Hf3TiSe5Te3 (P3m1) / rVV10 / N(E) within ~0.4 eV of E_F: 0.328 states/eV per atom
ScGaAl3N5 (Imm2) / PET-OMat-S (machine-learned potential) / min. optical phonon freq. at Γ (imag. as negative): 128.1 cm-1
hexagonal La2LiCuSi2 (#187) / HSEsol+SOC / N(E) within ~0.2 eV of E_F: 0.140 states/eV per atom
trigonal NiAuPb2 (#164) / PET-OMat-S (machine-learned potential) / c44: 27.56 GPa / ν_H: 0.359 / polycrystalline longitudinal elastic wave velocity v_l: 2.765 km s⁻¹ / polycrystalline shear wave velocity: 1.296 km s⁻¹ / Debye temperature (elastic): 154.0 K
trigonal ordered K0.5Na0.5CuSe (#164) / LDA / c13: 20.16 GPa / c33: 44.21 GPa / c44: 19.03 GPa / ν_H: 0.261 / polycrystalline longitudinal elastic wave velocity v_l: 4.192 km s⁻¹ / polycrystalline shear wave velocity: 2.384 km s⁻¹
orthorhombic Ba2In6BiSb (#38) / PBEsol / average nearest-neighbor distance around Sb (CN = 5): 3.096 angstrom
monoclinic AlSbO4 (aluminum antimonate) (#4) / HSE06 / calculated direct gap E_g,dir: 4.974 eV
BaCu2InS4 (I-42m) / HSE12+SOC / N(E) within ~0.2 eV of E_F: 0.337 states/eV per atom
ScTe (P63/mmc), at 4.5 GPa / PBEsol / atomic volume: 23.0 A^3/atom [experiment: ScTe (P63/mmc) at ambient pressure: volume 24.71 Å³/atom (293 K, diffraction)]
cubic CsNa2Bi (#225) / PBEsol (remark: without LO-TO splitting) / highest-frequency Γ mode without LO–TO splitting: 117 cm-1
monoclinic Sc2InTe2S2 (#12) / TM (remark: doubtful: it includes the strain energy of another functional's geometry) / heat of formation: -1.21 eV/atom
Au7Rh (Fm-3m), on the lattice of Ir7Rh / LDA / N(E) within ~0.2 eV of E_F: 0.447 states/eV per atom
Cd2Mg3S2Te3 (R3m), +2% biaxial strain in the (0001) plane / rSCAN / elastic strain energy: 5.445 meV/atom / avg. in-plane stress (+ = tension): 1.500 GPa
GaN (R3m), +1.6% biaxial strain in the (0001) plane, other dimensions held / PET-MAD-S 1.6 (machine-learned potential) / elastic strain energy: 8.273 meV/atom / avg. in-plane stress (+ = tension): 7.098 GPa
tetragonal EuSi2 (europium disilicide) (#139) / PET-OMat-S (machine-learned potential) / heat of formation: -0.05 eV/atom
rhombohedral LaY2Al9 (#166) / HSE06 / calculated energy gap: 0.00 eV